HSE06@PBE predicts that HfSSe (space group P3m1, trigonal) (shear strain of +4.5% between the [0001] and [1-100] directions) has a calculated band-gap energy of 1.3 eV.

PBE predicts that Al<sub>4</sub>As<sub>3</sub>Sb (space group Amm2, orthorhombic) has a lowest ω<sub>opt</sub>(Γ) (< 0 if imaginary) of 56.90 cm⁻¹.

MACE-MPA-0 (machine-learned potential) predicts that Cr3Ge (space group Pm-3m) has a volume per atom of 12 Å³ per atom.

PBE0@PBE gives Ge<sub>2</sub>N<sub>2</sub>O (space group Cmc2<sub>1</sub>, orthorhombic) ((001) biaxial strain, ε = +0.5%) a calculated minimum direct band gap of 5.064 eV.

As measured, unstrained RbGeI3 (Pm-3m) has a volume of 43.07 Å³/atom (diffraction). PET-MAD-S 1.6 (machine-learned potential) predicts that rhombohedral rubidium germanium iodide ((10-10) biaxial strain, ε = +1.5%) has a volume per atom of 45 Å³ per atom.

LDA predicts that In4BrClI2 (space group Cm) (at 1 GPa) has a calculated band-gap energy of 0.7 eV.

rev-vdW-DF2 predicts that Sc<sub>4</sub>SeTe<sub>5</sub> (space group Cm, monoclinic) (4 GPa) has a DOS within ~0.2 eV of E<sub>F</sub> of 0.090 states/eV per atom.

PBEsol gives Cu<sub>2</sub>GaVSe<sub>4</sub> (space group I-4, tetragonal) (same cell size and shape as Cu<sub>2</sub>GaAlSe<sub>4</sub>) a net magnetic moment μ of 0.2 μB per atom.

TPSS predicts that TiMoSi2 (space group Pmm2) (remark: doubtful: it includes the strain energy of another functional's geometry) has an E<sub>f</sub> of -0.4 eV atom⁻¹.

PBEsol gives ReTcO6 (space group P4/mmm) a volume per atom of 13 Å³ per atom.

PBE predicts that KLaMn<sub>2</sub>O<sub>6</sub> (space group P4/mmm, tetragonal) (nonmagnetic calculation) (remark: doubtful: it includes the strain energy of another functional's geometry) has a total energy relative to the ferromagnetically initialized calculation of 984.1 meV per Mn atom.

PET-OMat-S (machine-learned potential) gives Pb<sub>3</sub>Ge<sub>3</sub>WO<sub>12</sub> (space group R3, rhombohedral) ((0001) biaxial strain, ε = -1%) a volume per atom of 18 Å³ per atom.